Computed values

| Formula | Space group | Case | Theory | Result | measured |
|---|---|---|---|---|---|
| Li2BeSe2 | #10 | - | r2SCAN+rVV10 | density 3.55 g/cm³; cohesive energy 3.67 eV/atom | - |
| TaNbSe2Cl2 | #156 | - | r2SCAN+D4 | formation energy -1.26 eV/atom | - |
| Nb3Pd | #223 | - | r2SCAN meta-GGA | magnetic moment 0.00 μB/atom | - |
| HgGeSe3 | #20 | - | r2SCAN+rVV10 | density-of-states mass of the electrons 0.15 mₑ; electron mass in the lightest direction 0.14 mₑ; electron mass in the heaviest direction 0.19 mₑ; electrons' distance to the next band at their edge 0.58 eV; density-of-states mass of the holes 1.18 mₑ; hole mass in the lightest direction 0.43 mₑ | - |
| RbAsS2 | #15 | - | HSE06 hybrid DFT | theoretical least direct gap 2.76 eV | - |
| Cs2NaBiBr6 | P-3m1 | - | HSE06 hybrid DFT | theoretical band gap 3.83 eV | - |
| ordered CrSe0.5S0.5 | #5 | - | r2SCAN meta-GGA | volume 18.1 Å³/atom | - |
| YbTiN2 | #166 | - | r2SCAN meta-GGA | formation energy -1.81 eV/atom | - |
| Ba2Sn(BO3)2 | #12 | - | r2SCAN meta-GGA | theoretical band gap 2.38 eV | - |
| AgI | #160 | - | r2SCAN meta-GGA | density 6.45 g/cm³; energy above competing phases 46 meV/atom; cohesive energy 2.33 eV/atom | AgI (cubic): density = 5.67 g/cm³; AgI (phase not stated): cohesive energy = 109 kcal/mol (four-coordinate structure) |
| BiSbOS2 | #11 | - | HSE06 hybrid DFT | theoretical band gap 0.63 eV | - |
| LiMnAs | #129 | - | r2SCAN meta-GGA | largest atomic moment 3.80 μB; magnetisation 0.00 T; lead of parallel spins over the best other order -492.8 meV per magnetic atom | ordered moment = 3.72 μB (for Mn, at 1.6 K, by neutron diffraction, on a powder) |
| MgHgP2S6 | #146 | - | r2SCAN+rVV10 | holes' distance to the next band at their edge 0.51 eV | - |
| In7Ga3Sn | #107 | - | r2SCAN, from the optical spectrum | plasma energy of the free electrons 8.53 eV | - |
| CaMg2TeO6 | #146 | - | r2SCAN meta-GGA | volume 11.4 Å³/atom | - |
| SnMoO3F2 | #1 | gap: G0W0, wavelength: 589, thickness: 500 | r2SCAN with independent particles and G0W0's gap | spread of the onset of absorption between polarisations 0.23 eV; absorption coefficient at 589 nm 0.00 per μm; limiting solar efficiency of a film 500 nm thick 0.0 %; electronic permittivity by independent particles 3.92; Abbe number 24.0 | - |